Computed values

Within PBEsol, rhombohedral B6O (space group No. 166) (biaxial ε∥ = -2%, (0001) plane) is found to have a minimum optical phonon frequency ω_min at the Γ point (imaginary modes negative) of 372.1 cm⁻¹, a lattice thermal conductivity at room temperature, averaged over x, y and z of 274.1 W/(m·K), a phonon thermal conductivity perpendicular to the c-axis at room temperature of 305.6 W/(m·K), a κL along the c axis at room temperature of 211.2 W/(m·K) and a directionally averaged lattice thermal conductivity at room temperature without isotope scattering of 315.2 W/(m·K).

trigonal CaZn2P2 (space group No. 164) (external pressure of 5 GPa) was studied in PBEsol, where its minimum optical phonon frequency ω_min at the Γ point (imaginary modes negative) equals 95.75 cm⁻¹, its lattice thermal conductivity at room temperature, averaged over x, y and z equals 9.684 W/(m·K), its phonon thermal conductivity perpendicular to the c-axis at room temperature equals 10.87 W/(m·K), its κL along the c axis at room temperature equals 7.317 W/(m·K) and its directionally averaged lattice thermal conductivity at room temperature without isotope scattering equals 10.07 W/(m·K). When CaZn2P2 (P-3m1) at ambient pressure is measured, the thermal conductivity is 3.3 W/(m K) (295 K, experimental lattice thermal conductivity).